Computed values

DFT-r2SCAN predicts that a Zn₄SSe₃(11-20) slab (No. 160) (5.9 Å thick layer) has an ionisation energy of 5.98 eV.
DFT-PBEsol gives the (010) surface of Nb2O5 (Pmmn) (6.4 Å film) an ionisation energy of 5.80 eV. In experiments on Nb2O5 (phase not stated), the ionisation energy is 7.79 eV.
DFT (LDA) predicts that a SiGe(010) slab (No. 8) (7.9 Å thick hydrogen-passivated film) has an ionisation energy of 4.44 eV.
SCAN gives an atomically thin sheet of Ga₂SeS (No. 156) (N = 3 layers) (remark: doubtful) an ionisation energy of 6.12 eV.
PBE+U predicts that a MgCoO₂(100) slab (No. 31) (9.8 Å thick layer) (remark: not the ground state) has an ionisation energy of 4.49 eV.
AM05 predicts that an In₂GaSb₃(11-20) slab (No. 156) (6.8 Å thick layer) has an ionisation energy of 4.47 eV.
optB88-vdW predicts that an atomically thin sheet of MoSeTe (No. 164) (1-layer) (remark: doubtful) has an ionisation energy of 4.22 eV.
DFT-PBEsol predicts that a hafnium titanate(001) slab (No. 13) (5.1 Å thick layer) has an ionisation energy of 6.10 eV.
DFT (LDA) predicts that an atomically thin sheet of In₆TeSSe₄ (No. 8) (1-layer) (remark: doubtful) has an ionisation energy of 5.93 eV.
DFT (LDA) gives an atomically thin sheet of GeSb₂STe₃ (No. 160) (N = 2 layers) (remark: doubtful) an ionisation energy of 5.37 eV.
r2SCAN0 gives a Ga₅NP₃As(100) slab (No. 44) (3.8 Å thick layer) an ionisation energy of 5.98 eV.
DFT (LDA) predicts that an In₅P₄As(100) slab (No. 119) (6.4 Å thick layer) has an ionisation energy of 5.29 eV.
DFT-PBEsol predicts that a Ga₃AlSb₄(010) slab (No. 8) (4.3 Å thick layer) has an ionisation energy of 4.91 eV.
DFT-PBEsol gives a HfWO₄(001) slab (No. 14) (10.2 Å thick layer) an ionisation energy of 3.90 eV.
DFT (LDA) predicts that a Bi₃SbS₂Te₄(010) slab (No. 8) (4.2 Å thick layer) has an ionisation energy of 4.92 eV.
DFT-HSE06 gives an atomically thin sheet of BiSbSTe₂ (remark: doubtful) an ionisation energy of 5.40 eV.
HSE06@PBE gives an atomically thin sheet of WMoS₄ (No. 59) (1-layer) an ionisation energy of 5.98 eV.
HSE06@PBE predicts that a vacancy-ordered double perovskite rubidium hexachlorotellurate(111) slab (No. 225) (6.1 Å thick layer) has an ionisation energy of 6.62 eV.
DFT (LDA) gives an atomically thin sheet of LiSbO₂ (No. 99) (N = 4 layers) (remark: doubtful) an ionisation energy of 4.98 eV.
HSE06@PBE gives an atomically thin sheet of MoW₂S₃Te₃ (remark: doubtful) an ionisation energy of 5.95 eV.
DFT (LDA) gives a slab cut parallel to the (010) plane of calcium fluoride (approximately 8 Å thick, with H on the outermost F sites) an ionisation energy of 5.55 eV.
DFT (LDA) predicts that a wurtzite zinc(II) oxide(10-10) slab (8.5 Å thick layer) has an ionisation energy of 6.23 eV. In the lab, it shows an ionisation energy of 8 eV ((10-10) face).
DFT-PBEsol gives a slab cut parallel to the (110) plane of indium(III) arsenide (roughly 9 angstroms thick) an ionisation energy of 4.92 eV.
PBE+D4 predicts that the (010) surface of GaAl2As3 (Imm2) (12.1 Å film) has an ionisation energy of 5.03 eV.